Compound, Symmetry, System, Method, Calculated smallest direct gap [eV], lab value
GaInN2(11-20) surface, R3m, 8.5 Å slab, HSE06@PBE, 1.450, "In0.5Ga0.5N (alloy, wurtzite, P63mc): band gap = 1.75 eV (film, 295 K, optical absorption)"
ClI2Na3(11-20) surface, P-3m1, 4.4 Å slab, HSE06 hybrid DFT, 4.625, -
rock-salt BaTe, Fm-3m, -, HSE06 hybrid DFT, 2.755, -
BiGaInSb(11-20) surface, R3m, 4.5 Å slab, DFT (PBEsol), 1.154, -
orthorhombic germanium monosulfide, Pnma, -, r2SCAN meta-GGA, 1.351, "smallest direct gap = 1.6 eV (single crystal, room-temperature absorption)"
AsBGaSb(11-20) surface, R3m, 7.7 Å slab, HSE06@PBE, 1.575, -
SSb2Te2, R3m, "two-dimensional structure, N = 2 layers", PBE0@PBE, 1.150, -
Al2CTe, -, "(11-20) slab, roughly 7 angstroms thick, using the ordered phase's crystallographic axes", HSE06 hybrid DFT, 1.577, -
AsGaInP(010) surface, Cm, 4.1 Å slab, DFT (PBEsol), 1.888, -
Al2CS(11-20) surface, R3m, 6.9 Å slab, DFT (PBE), 1.171, -
CdK2Se4Si, I-4, -, DFT (PBE), 2.001, -
rhombohedral AlBiO3(11-20) surface, R3c, 5.4 Å slab, HSE06@PBE, 3.714, -
orthorhombic CsPbBr3, Pnma, "(010) surface, 4.5 Å film", HSE06 hybrid DFT, 4.752, -
Al2GaIn2P5, Cm, -, HSE06@PBE, 2.214, -
tantalum pentoxide(010) surface, Cmmm, 13.0 Å slab, PBE0@PBE, 4.451, "bulk Ta2O5 (Amm2): band gap = 4.0 eV (powder, diffuse reflectance)"
Li2NbO6Ta, R-3, -, DFT (PBE), 2.947, -